Calculated properties

Formula	Symmetry	System	Method	Remark	Computed minimum direct energy gap [eV]	lab value
WMoSeTe3	P3m1	-3% biaxial strain in the (0001) plane	revPBE	-	0.955	-
trigonal GaIn<sub>2</sub>P<sub>3</sub>	P3m1, #156	ε = +1.5% along [0001], all other strain components zero	GGA-PBEsol	-	0.445	-
Ba2ZrPbO6	Fm-3m	-3% biaxial strain in the (001) plane	GGA-PBE	-	2.496	-
hexagonal GaInY<sub>2</sub>S<sub>6</sub>	P-6m2, #187	under an applied pressure of 3 GPa	DFT-LDA	-	0.493	-
tetragonal zirconium(IV) oxide	-	(110)-plane biaxial strain: -2.4%	GW (G0W0@PBE)	-	5.400	ZrO2 (tetragonal, P42/nmc): smallest direct gap = 5.87 eV (film, nanostructure, 5 nm layers in Al2O3 nanolaminate, Al2O3 absorption subtracted, optical transmission and reflection)
orthorhombic AlIn<sub>3</sub>As<sub>4</sub>	Pmm2, #25	-	HSE06+D3(BJ)	-	0.683	-
rhombohedral Pb<sub>4</sub>SnS<sub>4</sub>Se	R3m, #160	-	PBE+rVV10L	doubtful: the gap is so narrow that the bands may be crossed or inverted	0.132	-
HfZrS4	P2/m	+2% biaxial strain in the (100) plane	WC	-	0.862	-
monoclinic Ta<sub>2</sub>YLaO<sub>8</sub>	P2, #3	-	GGA-PBEsol	-	4.099	-
cubic lead zirconate titanate 50/50	Fm-3m, #225	-	r²SCAN0	-	5.037	-
monoclinic MoWS<sub>2</sub>Se<sub>2</sub>	Cm, #8	(100)-plane biaxial strain: -1%	GFN1-xTB (tight binding)	-	1.060	MoWS2Se2 (alloy, P63/mmc): optical gap = 1.74 eV (nanostructure, UV-Vis absorbance)
cubic K<sub>3</sub>TeF	Pm-3m, #221	(001) biaxial strain, ε<sub>∥</sub> = +2.4%, ε<sub>⊥</sub> = 0	PBE+D3	doubtful	2.264	-
rock-salt barium monosulfide	-	under an applied pressure of 1 GPa	r²SCAN	-	2.649	BaS (NaCl structure, Fm-3m) at ambient pressure: smallest direct gap = 3.94 eV (2 K, at X)
orthorhombic aluminum orthoniobate	Cmmm, #65	-	HSE06@PBE	-	3.390	-
hexagonal boron nitride	P-6m2, #187	(0001) biaxial strain, ε<sub>∥</sub> = +4.5%, ε<sub>⊥</sub> = 0	GW (G0W0@PBE)	-	5.604	BN (hexagonal (h-BN), P63/mmc): smallest direct gap = 6.45 eV (film, doped, 300 K, photocurrent excitation spectroscopy)
orthorhombic CdMg<sub>3</sub>N<sub>2</sub>I<sub>2</sub>	Cmm2, #35	uniaxial [010] strain of +0.8%	PBE+D3	-	1.017	-